First-principles data

When monoclinic MnFe3 (#10) is calculated with MS2, the net magnetization is 1.75 μ_B/atom. When orthorhombic W2CrTeO12 (#44) is calculated with DFT (PBEsol), the mean atomic volume is 13.3 Å³ per atom. When tetragonal PbCo2ZrO6 (#123) is calculated with DFT (PBE), the density of states within about 0.2 eV of the Fermi energy is 0.473 states/eV per atom and the spin polarization near EF is -29.60 %. We ran CHGNet 0.3.0 (machine-learned potential) on trigonal GeSi3 (#156) (+3% (0001) biaxial strain) (remark: without LO-TO splitting) and found that its highest phonon wavenumber at q = 0 (without LO–TO splitting) is 366 cm^-1. As measured, Si0.75Ge0.25 (diamond-type random alloy, Fd-3m) has a highest zone-centre phonon of 502 cm⁻¹ (film, 300 K, Raman scattering). When breithauptite (NiSb) (P63/mmc) is calculated with r2SCAN meta-GGA, the density of states within about 0.2 eV of the Fermi energy is 0.451 states/eV per atom and the mean Fermi velocity ⟨vF⟩ is 6.614 10⁵ m/s. When monoclinic Ti3MoSi3Ge (#6) is calculated with r2SCAN meta-GGA, the density of states within about 0.2 eV of the Fermi energy is 0.504 states/eV per atom. We ran DFT (PBEsol) on rhombohedral Sr2F3Cl (#160) and found that its mean atomic volume is 19.6 Å³ per atom. We ran GFN1-xTB (tight binding) on tetragonal RuO2 (#136) (-2.4% (001) biaxial strain) and found that its strain energy per atom is 11.31 meV per atom and its avg. in-plane stress (+ = tension) is -8.003 GPa. We ran DFT (PBE) on vacancy-ordered double perovskite Cs2SnI6 (remark: without LO-TO splitting) and found that its highest phonon wavenumber at q = 0 (without LO–TO splitting) is 150 cm^-1. We ran MACE-MPA-0 (machine-learned potential) on tetragonal Sr2FeNbO6 (#123) and found that its mean atomic volume is 13.2 Å³ per atom. When tetragonal BaGa2ZrO6 (#123) is calculated with r2SCAN meta-GGA, the average electron effective mass is 0.68 mₑ. We ran DFT-LDA on cubic Ru2FeV (#225) and found that its net magnetization is 0.96 μ_B/atom.